{"compound": "Zn2Mo3O8", "space_group": "P63mc, no. 186", "method": "HSE06+D3", "atomic volume [Å3/atom]": 11, "measured": "volume = 11.00 Å³/atom (18 K, diffraction)"}
{"compound": "KBiSe2", "space_group": "R-3m, no. 166", "method": "vdW-DF-cx", "calculated direct band gap [eV]": 1.46, "measured": "KBiSe2 (alloy, Fm-3m): band gap = 0.84 eV (diffuse reflectance)"}
{"compound": "stannite Cu2ZnSnSe4", "method": "DFT (PBEsol)", "remark": "without LO-TO splitting", "maximum zone-center phonon frequency (no LO-TO splitting) [1/cm]": 223, "measured": "Cu2ZnSnSe4 (I-4): highest zone-centre phonon = 236 cm⁻¹ (powder, Raman)"}
{"compound": "BaCu2GeS4", "space_group": "P3121", "method": "hybrid DFT (HSE06)", "calculated energy gap [eV]": 2.5, "measured": "band gap = 2.47 eV (powder)"}
{"compound": "chalcopyrite AgFeSe2", "method": "DFT (PBEsol)", "enthalpy of formation [eV/atom]": -0.1}
{"compound": "X2-Y2SiO5", "space_group": "C2/c, no. 15", "method": "r2SCAN+D4", "enthalpy of formation [eV/atom]": -3.7, "measured": "formation enthalpy = -2868 kJ/mol, or -3.716 eV/atom (high-temperature drop solution calorimetry)"}
{"compound": "tetragonal TiBe12", "method": "r2SCAN+D4", "bulk elastic modulus [GPa]": 130, "measured": "bulk modulus = 136 GPa (ceramic, ultrasonic velocity)"}
{"compound": "Rb2In2(Te4O10)(TeO3)2", "space_group": "P-1, no. 2", "method": "r2SCAN+D3", "a-axis lattice constant [Å]": 5.766, "lattice parameter b [Å]": 7.574, "c lattice constant [Å]": 11.151, "angle between the b and c axes [degrees]": 79.54, "interaxial angle β [degrees]": 89.34, "unit-cell parameter γ [degrees]": 70.25}